Calculated properties

Calculations on tetragonal AgCu₃Mo₂Nb₂ (space group No. 99) with r2SCAN meta-GGA yield an a-axis lattice constant of 3.270 angstrom, a lattice parameter c of 11.40 angstrom, a ρ of 9.209 g/cm3, a mean distance to the closest neighbouring atom of 2.646 angstrom, a minimum first-shell coordination distance d_min of Mo of 2.622 angstrom and a largest Mo–ligand distance in the first coordination shell of 3.270 angstrom. With SevenNet-l3i5 (machine-learned potential), we obtain for orthorhombic GeMnSc (space group No. 62) (remark: not the ground state; without LO-TO splitting) a maximum zone-center phonon frequency (no LO-TO splitting) of 229 1/cm. Calculations on hexagonal ordered Ta₀.₅Nb₀.₅B₂ (space group No. 191) with r2SCAN meta-GGA yield an a-axis lattice constant of 3.093 angstrom, a lattice parameter c of 6.643 angstrom, a ρ of 9.566 g/cm3 and a mean distance to the closest neighbouring atom of 2.003 angstrom. With HSE06 hybrid DFT, we obtain for cubic FNa₃Te (space group No. 221) (+1.5% biaxial strain in (001), no Poisson relaxation) a mean distance to the closest neighbouring atom of 2.559 angstrom, a minimum first-shell coordination distance d_min of Na of 2.345 angstrom and a largest Na–ligand distance in the first coordination shell of 2.381 angstrom. With GGA-PBEsol, we obtain for orthorhombic BaBrI₂K (space group No. 47) (at 1.5 GPa, starting from Pmmm) a calculated band gap of 2.82 eV. With GGA-PBEsol, we obtain for tetragonal HgLiPS₄ (space group No. 82) a calculated band gap of 2.33 eV. Calculations on tetragonal Au₉Hf₂Mn (space group No. 123) (in the unit cell of Nb₂MnAu₉) with PET-OMat-S (machine-learned potential) yield a polycrystalline shear modulus in the Voigt-Reuss-Hill approximation of 17.36 GPa, a VRH Young's modulus of 50.05 GPa, an elastic stiffness constant C11 of 165.5 GPa, an elastic stiffness constant C12 of 141.5 GPa, an elastic stiffness constant C13 of 127.6 GPa and an elastic stiffness constant C33 of 165.9 GPa. Calculations on triclinic C₁₀H₆Br₂AgI₄N₂ (space group No. 2) (pressure: 1 GPa) with r²SCAN+D3(BJ) yield an a-axis lattice constant of 6.600 angstrom, a length of lattice vector b of 8.455 angstrom, a lattice parameter c of 8.579 angstrom, a ρ of 3.632 g/cm3 and a mean distance to the closest neighbouring atom of 1.473 angstrom. In the lab, unstrained AgGaO2 (Pna21) shows a volume of 13.59 Å³/atom (293 K, diffraction). With GGA-PBEsol, we obtain for delafossite AgGaO₂ (space group No. 166) (biaxially strained by +2.25% in the (0001) plane) a V/N of 12.4 Å^3/atom. With GGA-PBEsol, we obtain for rocksalt NpP a magnetic moment per atom of 1.75 μ_B/atom. With r2SCAN meta-GGA, we obtain for AgCu3 (space group C2/m) (+1.2% biaxial strain in the (001) plane) an electronic density of states near the Fermi level (within about 0.2 eV) of 0.291 states/eV per atom, a mean Fermi velocity ⟨vF⟩ of 10.46 10⁵ m/s, an E_strain of 1.238 meV atom⁻¹ and a half-trace of the in-plane stress tensor (compression negative) of 1.233 GPa. With HSE06 hybrid DFT, we obtain for orthorhombic LaNO₂Ti (space group No. 51) a calculated direct band gap of 1.775 eV.